DFT results

At the vdW-DF level, a two-dimensional crystal of TiSnS4 in P2/m (1-layer) shows an electron affinity of 6.47 eV.
According to HSE03, the (10-10) surface of wurtzite CdTe in P63mc (11.9 Å film) has an electron affinity of 3.72 eV. Experimentally, CdTe (F-43m) has an electron affinity of 4.28 eV.
According to GGA-PBE, the (100) facet of SnSi2 in I-4m2 (4.1 Å film with H-terminated surfaces) has an electron affinity of 3.53 eV.
According to LDA, a sheet of BiSbTe3 in C2/m (1 layer) has an electron affinity of 4.31 eV.
At the GGA-PBE level, the (10-10) facet of wurtzite MgTe (15.8 Å slab) shows an electron affinity of 3.21 eV.
At the PBE+D3(BJ) level, the (111) surface of vacancy-ordered double perovskite Cs2PbCl6 in Fm-3m (12.5 Å film) shows an electron affinity of 5.33 eV.
According to SCAN, the (001) surface of Ga2Ge2O7 in C2/c (13.9 Å film) has an electron affinity of 4.62 eV.
At the r²SCAN level, a sheet of SnPt3S2Se6 (remark: doubtful) shows an electron affinity of 4.82 eV.